{"formula": "K3ClBr2", "sg": "P-6m2", "xc": "DFT (PBE)", "calculated band gap E_g [eV]": 4.5}
{"formula": "beta′-MgAg", "case": "(111) biaxial strain, ε = -0.75%", "xc": "vdW-DF-C09", "calculated band gap E_g [eV]": 0.0, "experiment": "unstrained MgAg (Pm-3m): band gap 0 eV (metallic, no gap)"}
{"formula": "cubic perovskite LiNbO₃", "xc": "HSE06@PBE", "calculated band gap E_g [eV]": 3.6, "experiment": "LiNbO3 (R3c): optical gap 3.79 eV"}
{"formula": "super-tetragonal BiFeO₃", "xc": "DFT (PBE)", "calculated band gap E_g [eV]": 0.8}
{"formula": "Co₃NiSi₈", "sg": "C2/m, No. 12", "case": "+1% axial strain in the [010] direction", "xc": "DFT (PBEsol)", "calculated band gap E_g [eV]": 0.0}
{"formula": "DyFeCo₄", "sg": "P6̄m2, No. 187", "xc": "DFT (PBEsol)", "calculated band gap E_g [eV]": 0.0}
{"formula": "Hg2Zn5S6Te", "sg": "R3m", "xc": "hybrid DFT (HSE06)", "calculated band gap E_g [eV]": 0.4}
{"formula": "Bi₄NO₄Br", "sg": "C2/m, No. 12", "case": "-4.5% axial strain in the [010] direction", "xc": "HSE06@PBE", "calculated band gap E_g [eV]": 1.5}
{"formula": "GeBiInS₄", "case": "2D slab", "xc": "HSEsol", "calculated band gap E_g [eV]": 0.8}
{"formula": "AlN", "sg": "P6̄m2, No. 187", "xc": "PBEsol+D3", "remark": "doubtful: the gap is so narrow that the bands may be crossed or inverted", "calculated band gap E_g [eV]": 0.0, "experiment": "AlN (wurtzite, P63mc): band gap 6.2 eV (298 K)"}
{"formula": "La4N2S3", "sg": "Pnnm", "xc": "hybrid DFT (HSE06)", "calculated band gap E_g [eV]": 2.0}
{"formula": "RbLaMoO₅", "sg": "P4/nmm, No. 129", "case": "under 3 GPa", "xc": "HSE06@PBE", "calculated band gap E_g [eV]": 4.9}
{"formula": "NaK₃S₂", "sg": "Fd3̄m, No. 227", "case": "in the unit cell of NaAg₃S₂", "xc": "HSE06@PBE", "calculated band gap E_g [eV]": 2.2}
{"formula": "Sc₂O₃", "sg": "R3̄c, No. 167", "case": "-1% axial strain in the [0001] direction", "xc": "revTPSS", "calculated band gap E_g [eV]": 4.4, "experiment": "unstrained Sc2O3 (Ia-3): optical gap 5.65 eV (polycrystal, Tauc analysis of the UV absorption edge)"}
{"formula": "K₄Cd₂CS₂", "sg": "P4/mmm, No. 123", "case": "under 0.5 GPa", "xc": "DFT (PBE)", "calculated band gap E_g [eV]": 0.0}
{"formula": "MgZn₃SSe₃", "sg": "Pm, No. 6", "case": "(001) biaxial strain, ε = -2%", "xc": "PBE0@PBE", "calculated band gap E_g [eV]": 3.4}
{"formula": "BaSrTi₂O₆", "sg": "Fm3̄m, No. 225", "case": "+1.5% axial strain in the [111] direction", "xc": "DFT (PBEsol)", "calculated band gap E_g [eV]": 1.8, "experiment": "Ba0.5Sr0.5TiO3 (alloy, Pm-3m): optical gap 3.2 eV (film, spin-coated at 8000 rpm on Si(100), annealed 850 C, reflectance Tauc plot)"}
{"formula": "L12 TiRh₃", "xc": "rSCAN", "calculated band gap E_g [eV]": 0.0, "experiment": "band gap 0 eV (a metal, no gap)"}
{"formula": "K₃CO₃F", "sg": "R3̄c, No. 167", "case": "(101̄0) biaxial strain, ε = -1%", "xc": "HSE06@PBE", "calculated band gap E_g [eV]": 5.7}
{"formula": "SiGeO₄", "sg": "P2₁, No. 4", "case": "(001) biaxial strain, ε = -3%", "xc": "hybrid DFT (HSE06)", "calculated band gap E_g [eV]": 6.2}
{"formula": "double perovskite Ba2MgWO6", "sg": "Fm-3m", "xc": "hybrid DFT (HSE06)", "calculated band gap E_g [eV]": 4.1}
{"formula": "ZnSn₂O₃", "case": "2D slab", "xc": "hybrid DFT (HSE06)", "calculated band gap E_g [eV]": 3.0}
{"formula": "TiRuNi2Si8", "sg": "Cmmm", "case": "at 4 GPa", "xc": "DFT (PBE)", "calculated band gap E_g [eV]": 0.0}
{"formula": "theta-Al₂O₃", "sg": "C2/m, No. 12", "case": "+2% axial strain in the [001] direction", "xc": "HSE06@PBE", "calculated band gap E_g [eV]": 6.4, "experiment": "unstrained Al2O3 (θ, C2/m): band gap 7.4 eV"}
{"formula": "Zr₂SnPtSe₈", "case": "2D slab, uniaxial strain of +1.6% parallel to the shortest primitive vector", "xc": "HSE06@PBE", "remark": "doubtful: the k-points may have missed a band edge, or a crossing of bands", "calculated band gap E_g [eV]": 0.9}
{"formula": "m-ZrO₂", "case": "-1.5% axial strain in the [010] direction", "xc": "DFT (PBEsol)", "calculated band gap E_g [eV]": 3.7, "experiment": "unstrained ZrO2 (P21/c): band gap 5.5 eV"}
{"formula": "GeBi2SeTe3", "sg": "Imm2", "xc": "DFT (r2SCAN)", "calculated band gap E_g [eV]": 0.2}
{"formula": "PbTiO₃", "sg": "R3m, No. 160", "xc": "GW (G₀W₀@PBE)", "calculated band gap E_g [eV]": 3.8}
{"formula": "GaB2P3", "sg": "Cmc21", "case": "-1.2% biaxial strain in the (100) plane", "xc": "DFT (PBEsol)", "remark": "doubtful: the gap is so narrow that the bands may be crossed or inverted", "calculated band gap E_g [eV]": 0.1}
{"formula": "TaSi₃C₄", "sg": "Pm, No. 6", "case": "under 3 GPa", "xc": "AM05", "calculated band gap E_g [eV]": 0.0}
{"formula": "ReWS₄", "sg": "Pm, No. 6", "case": "+3% axial strain in the [100] direction", "xc": "DFT (LDA)", "calculated band gap E_g [eV]": 0.0}
{"formula": "NbMoO₅", "sg": "I4mm, No. 107", "case": "under 5 GPa", "xc": "DFT (r2SCAN)", "calculated band gap E_g [eV]": 0.0}